{"formula": "Mg2BiBr (magnesium bismuth bromide)", "sg": "R-3m", "xc": "MACE-MPA-0 (machine-learned potential)", "average volume per atom [Å³ per atom]": 27.9}
{"formula": "AlGaPAs", "sg": "Pmm2", "case": "-0.5% biaxial strain in the (001) plane", "xc": "MACE-MPA-0 (machine-learned potential)", "average volume per atom [Å³ per atom]": 22.0}
{"formula": "Cu2AgSn", "sg": "Fm-3m", "case": "+1.5% biaxial strain in the (001) plane", "xc": "WC", "average volume per atom [Å³ per atom]": 15.4}
{"formula": "C15 Zn2Hf", "xc": "DFT-PBEsol", "average volume per atom [Å³ per atom]": 15.8, "experimental value": "volume = 16.34 Å³/atom (diffraction)"}